Calculated properties

Compound  Symmetry  Case  Method  Remark  Result  experiment
Mg2AlGa3O8  R-3m, rhombohedral  -  SevenNet-l3i5 (machine-learned potential)  -  shear modulus (Hill average) 75.41 GPa; Young's modulus (Hill average) 196.4 GPa; elastic constant C11 289.4 GPa; elastic constant C12 118.4 GPa; elastic constant C13 92.54 GPa; elastic constant C33 304.9 GPa  -
SnSi4Ge5  I-4, tetragonal  -0.8% uniaxial strain along [001]  GFN1-xTB (tight binding)  -  theoretical smallest direct gap 0.951 eV  -
InGaS2  P-6m2, hexagonal  +3% uniaxial strain along [0001]  SevenNet-l3i5+D3(BJ) (machine-learned potential)  -  energy relative to the unstrained cell 2.532 meV/atom; uniaxial stress, positive in tension 0.982 GPa  -
fluorite PrO2  Fm-3m  at 4 GPa  r2SCAN meta-GGA  -  theoretical band gap 0.00 eV  PrO2 (Fm-3m) at ambient pressure: optical gap 2.0 eV (from O 2p to Pr 4f states, at an unstated temperature, by diffuse reflectance)
TiTaSi2  Pmm2, orthorhombic  -  AM05  -  theoretical band gap 0.00 eV  -
Ba2ZrTiO6  Fm-3m, cubic  +4.5% biaxial strain in the (001) plane  HSE06 hybrid DFT  -  theoretical band gap 3.42 eV  unstrained Ba2ZrTiO6 (alloy, Pm-3m): band gap 3.3 eV (diffuse reflectance)
Sc2Se3 (scandium(III) selenide)  Pnma, orthorhombic  +1% biaxial strain in the (100) plane  PET-OMat-S (machine-learned potential)  -  volume 21.7 Å³ per atom  -
AuCu3-type ScIn3  -  -3.6% uniaxial strain along [111], other dimensions held  GGA-PBEsol  -  mean distance to the nearest neighbour 3.075 Å; shortest distance from In to its first shell of neighbours 3.075 Å; longest distance from In to its first shell of neighbours 3.150 Å  -
Mn2P2S3Se3  Cm  -1% biaxial strain in the (001) plane  PBE0  doubtful: the step to a band edge, which was taken from another method's bands, may not hold here  theoretical smallest direct gap 3.049 eV  -
A15 Ta3Sn  -  -  PET-OMat-S (machine-learned potential)  -  volume 18.8 Å³ per atom  volume 18.36 Å³/atom (diffraction)
rock-salt SnP  Fm-3m  -  GGA-PBE  -  volume 21.9 Å³ per atom  -
NbVW2  Cm, monoclinic  -  GGA-PBEsol  -  density of states within about 0.4 eV of the Fermi level 0.756 states/eV per atom; energy relative to the P2/m order with 50% unlike pairs -1.186 meV/atom  -
Pb2CuIn  P4/mmm, tetragonal  -  GGA-PBEsol  -  elastic Debye temperature 112.6 K  -
HgZnS2  P3m1, trigonal  -  SevenNet-l3i5 (machine-learned potential)  -  energy of formation -0.44 eV per atom  -
TlAlH4  I4/mcm, tetragonal  +1.5% biaxial strain in the (001) plane  GLLB-SC  -  hole mass (harmonic mean over directions) 0.475 m_e  -
ScP (scandium phosphide)  Fm-3m, cubic  -  DFT-LDA  -  density of states within about 0.2 eV of the Fermi level 0.134 states/eV per atom; shear modulus (Hill average) 70.44 GPa; Young's modulus (Hill average) 174.3 GPa; elastic constant C11 258.4 GPa; elastic constant C12 36.59 GPa; elastic constant C44 51.55 GPa  -